* orthorhombic dicobalt silicide: GGA-PBEsol atomic volume 10.3 Å3/atom; vs lab value: volume 10.89 Å³/atom (diffraction)
* Al3PAs2 (P3m1), at 1 GPa: GGA-PBEsol calculated E_gap 1.23 eV
* ZrZn2Al (P4/mmm), on the lattice of ZrZn2Ga: MACE-MPA-0 (machine-learned potential) elastic stiffness constant C44 84.90 GPa, Voigt-Reuss-Hill Poisson ratio ν_VRH 0.233, longitudinal sound speed in the polycrystalline material 5.969 km s⁻¹, vt (polycrystal) 3.522 km s⁻¹, θD^el 453.3 K
* BaPbO₂ (Pma2): revPBE+D3(BJ) atomic volume 20.6 Å3/atom